Calculated properties

crystal & symmetry & case & functional & remark & result & measured \\
\hline
Sr3Zr2O7 & I4/mmm & - & GGA-PBE & - & cell volume per atom 15.2 Å3/atom & - \\
Bi2FeAlO6 & C2/m, #12 & - & HSE06 & doubtful & max. atomic spin moment m$_s$ 1.881 μ_B & - \\
Cd$_2$HgS$_2$Se & P3m1, no. 156 & +0.8% (0001) biaxial strain & Stillinger-Weber (force field) & - & strain energy 1.202 meV atom⁻¹; half-trace of the in-plane stress tensor (compression negative) 0.924 GPa & - \\
PtS$_4$Sn & P-3m1, no. 164 & - & HSE03 & - & calculated min. direct gap 1.768 eV & - \\
Cs2CdSnBr5Cl & Amm2 & at 2 GPa & GGA-PBEsol & - & length of lattice vector a 5.563 angstrom; unit cell dimension b 10.98 angstrom; lattice parameter c 10.71 angstrom; theoretical density 4.731 g/cm³; average nearest-neighbor distance 2.892 angstrom; smallest first-neighbour distance of chlorine 2.543 angstrom & - \\
CTaW & P3m1, no. 156 & - & GGA-PBE & - & cell volume per atom 13.3 Å3/atom & - \\
Ge$_2$Ru$_2$Th & I4/mmm, no. 139 & uniaxial [110] strain of +0.8% & PET-OMat-S (machine-learned potential) & - & strain energy 0.896 meV atom⁻¹; uniaxial stress σ (positive in tension) 1.878 GPa & - \\
ordered NbAs$_{0.5}$P$_{0.5}$ & Imm2, no. 44 & - & PET-OMAD-S (machine-learned potential) & without LO-TO splitting & ω$_{max}$(Γ) 361 cm^-1 & - \\
FePtPdNi & Pmmm & +0.75% biaxial strain in the (010) plane & GGA-PBEsol & - & N(E) within ~0.2 eV of E$_F$ 0.907 states/eV per atom; ⟨v$_F$⟩ 3.161 10⁵ m/s; spin polarization near the Fermi level -56.14 %; max. atomic spin moment m$_s$ 3.127 μ_B; strain energy 1.215 meV atom⁻¹; half-trace of the in-plane stress tensor (compression negative) 2.011 GPa & - \\
orthorhombic SnFe$_2$TbO$_6$ & Amm2 & - & PBE+U & - & heat of formation -2.15 eV per atom & - \\
AuBiO$_2$ & P4mm, no. 99 & - & HSE06 & - & calculated band-gap energy 0.00 eV & - \\
Al$_6$BaHfNi$_4$ & P6/mmm, no. 191 & - & r²SCAN & - & N(E) within ~0.4 eV of E$_F$ 0.553 states/eV per atom & - \\
InGaAs2 & P3m1 & - & GGA-PBE & - & heat of formation -0.27 eV per atom & - \\
Al$_2$GeO$_6$Sn & R3, no. 146 & - & GGA-PBEsol & - & length of lattice vector a 5.103 angstrom; lattice parameter c 13.63 angstrom; theoretical density 5.531 g/cm³; average nearest-neighbor distance 1.939 angstrom & - \\
O$_6$PbSnTi$_2$ & P4/mmm, no. 123 & - & GGA-PBEsol & - & heat of formation -2.36 eV per atom & - \\
NbMo2ReS8 & - & sheet & GGA-PBEsol & doubtful & reciprocal of the direction-averaged inverse hole effective mass 3.206 m_0 & - \\
GaIn$_2$P$_3$ & P3m1, no. 156 & - & RPBE & without LO-TO splitting & ω$_{max}$(Γ) 338 cm^-1 & - \\
BrPTi & P3m1, no. 156 & -1.5% (0001) biaxial strain & MACE-MPA-0+D3(BJ) (machine-learned potential) & - & strain energy 2.790 meV atom⁻¹; half-trace of the in-plane stress tensor (compression negative) -1.369 GPa & - \\
MoN$_5$Ta$_2$W$_2$ & C2, no. 5 & at 8 GPa & GGA-PBE & - & calculated band-gap energy 0.00 eV & - \\
AlMgNaSe$_3$ & C2/c, no. 15 & - & r²SCAN & - & electron effective mass 0.21 m_0 & - \\
CoNi$_4$Si$_{10}$ & R-3m, no. 166 & uniaxial [0001] strain of -1% & MACE-MPA-0 (machine-learned potential) & - & strain energy 0.799 meV atom⁻¹; uniaxial stress σ (positive in tension) -1.943 GPa & - \\
AgCs$_2$F$_6$Sc & Fm-3m, no. 225 & - & MACE-MPA-0 (machine-learned potential) & - & cell volume per atom 19.1 Å3/atom & - \\
MoRe$_2$Ti & Fm-3m, no. 225 & -2% (110) biaxial strain & PET-OMat-S (machine-learned potential) & - & wavenumber of the lowest-lying optical phonon at the Brillouin zone centre (negative if imaginary) 169.8 cm^-1 & - \\
AgW$_6$ & Fmmm, no. 69 & -0.8% (100) biaxial strain & GGA-PBE & - & N(E) within ~0.2 eV of E$_F$ 0.520 states/eV per atom; half-trace of the in-plane stress tensor (compression negative) -3.132 GPa & - \\
ZrTi3Si3Ge & Pm & +2.4% biaxial strain in the (001) plane, other dimensions held & LDA & - & N(E) within ~0.2 eV of E$_F$ 0.332 states/eV per atom & - \\
GaNa$_8$NbO$_8$ & C2/m, no. 12 & - & GGA-PBE & - & cell volume per atom 15.7 Å3/atom & - \\
Cd2SSe & P3m1 & +3% uniaxial strain along [0001], other dimensions held & GGA-PBE & - & calculated band-gap energy 0.54 eV & - \\
21R-SZn & - & initial space group R3m, form 1 & HSE06 & - & calculated min. direct gap 3.438 eV & SZn (zincblende, F-43m): band gap 3.66 eV (300 K) \\
Pt3Zn3Sn2 & Pmm2 & +2% uniaxial strain along [100] & r²SCAN & - & length of lattice vector a 4.904 angstrom; unit cell dimension b 5.892 angstrom; lattice parameter c 4.636 angstrom; theoretical density 12.63 g/cm³; average nearest-neighbor distance 2.646 angstrom; smallest first-neighbour distance of tin 2.721 angstrom & - \\
O$_3$PbSn & P4mm, no. 99 & constrained to the PbTiO$_3$ lattice & HSE06 & - & calculated band-gap energy 3.27 eV & unstrained O3PbSn (Fd-3m): band gap 2.8 eV (powder, UV-vis diffuse reflectance) \\
K$_2$NbO$_6$Ta & Pm, no. 6 & - & r²SCAN & doubtful: it includes the strain energy of another functional's geometry & heat of formation -2.82 eV per atom & - \\
Cd$_6$MgSeTe$_6$ & Cm, no. 8 & - & MS2 & doubtful: it includes the strain energy of another functional's geometry & heat of formation -0.50 eV per atom & - \\